Simulation summary

Q: What does r²SCAN give for Mg2Ni3Si (R-3m)?
A: The bulk modulus is 140 GPa.

Task: estimate the a fit to the RPA's screening (on r2SCAN's bands) result for Tl3TaSe4 (I-43m).
Answer: inverse range of the screening 1.16 Å⁻¹

Q: What does HSE give for BiZn8Sc15O32 (R-3m)?
A: The calculated band gap is 3.43 eV.

Q: What does HSE give for Sc11GaAl12N24 (Pm)?
A: The net moment is 0.00 μB/atom.

Task: estimate the r2SCAN+U+rVV10 result for rhombohedral bismuth(III) telluride (R-3m).
Answer: shear modulus 18 GPa and Young's modulus 45 GPa
Experiment gives it a shear modulus of 18 GPa (polycrystal, 300 K, resonant ultrasound) and a Young's modulus of 47 GPa (polycrystal, 300 K, resonant ultrasound).

Q: What does G0W0@r2SCAN give for orthorhombic CaZrO3 (Pnma)?
A: The calculated excess of the least direct gap over the band gap by G0W0, before the exciton is 0.00 eV.

Task: estimate the the study of adsorption in HSE06 (starting from r2SCAN's structures) result for Rh3ZnAl2(001) (P4/mmm).
Answer: adsorption energy of H by HSE06 -0.60 eV, adsorption energy of CO by HSE06 -2.106 eV and adsorption energy of H less that of CO by HSE06 1.50 eV

Q: What does r²SCAN give for v_Co⁰ in Fe3Co (P4/mmm) (Co-rich regime)?
A: The defect formation energy is 2.71 eV.